Simulation summary

ZnTi2N MAX phase by DFT (r2SCAN) => mean atomic volume 13.0 Å^3/atom
rhombohedral CoPtF6 (cobalt platinum fluoride) (R-3, #148) by DFT (PBEsol) => mean atomic volume 12.4 Å^3/atom [experiment: volume 12.46 Å³/atom (diffraction)]
monoclinic Rh3Al4 intermetallic (C2/m, #12) by PET-MAD-S 1.6 (machine-learned potential) => mean atomic volume 14.6 Å^3/atom
CdNb2O6 (C2/m) by DFT (r2SCAN) => mean atomic volume 13.4 Å^3/atom
monoclinic ZnMgGe4O10 (C2, #5) by N12 => mean atomic volume 11.1 Å^3/atom
NiSn2 (Fm-3m) by hybrid DFT (HSE06) => mean atomic volume 20.1 Å^3/atom
rhombohedral In4ZnP4S (R3m, #160) by PET-OMAD-S (machine-learned potential) => mean atomic volume 24.3 Å^3/atom
trigonal Pt2NiCuAl6 intermetallic (P3m1, #156) by MACE-MPA-0 (machine-learned potential) => mean atomic volume 15.3 Å^3/atom
cubic Tl2ReCl6 (thallium rhenium chloride) (Fm-3m, #225) by PET-OMat-S (machine-learned potential) (remark: not the ground state) => mean atomic volume 28.7 Å^3/atom
hexagonal MgZrNi intermetallic (P-62m, #189) by DFT (PBEsol) => mean atomic volume 16.9 Å^3/atom
Fe2SN3 (Pm) by DFT (PBEsol) => mean atomic volume 8.7 Å^3/atom
orthorhombic Co2Pt2Cu intermetallic (Imm2, #44) by DFT (r2SCAN) => mean atomic volume 13.1 Å^3/atom
monoclinic Ru5NiPt2 intermetallic (C2/m, #12) by MACE-MPA-0 (machine-learned potential) => mean atomic volume 14.0 Å^3/atom
Al8AsP3Sb4 (R-3m) by DFT (r2SCAN) => mean atomic volume 19.8 Å^3/atom
tetragonal Ga2CuAsTe2 (I-4m2, #119) by DFT (r2SCAN) => mean atomic volume 25.7 Å^3/atom
tetragonal TaPd intermetallic (P4/nmm, #129) by DFT (r2SCAN) => mean atomic volume 16.5 Å^3/atom